LaPdO3 (Pnma): calculated and measured properties

Volume
- calculated, r2SCAN+rVV10: 12.88 Å³/atom
- calculated, DFT-PBE: 13.31 Å³/atom
- calculated, DFT-r2SCAN: 13.01 Å³/atom
- calculated, r2SCANh: 12.93 Å³/atom
- lab: 12.86 Å³/atom (diffraction)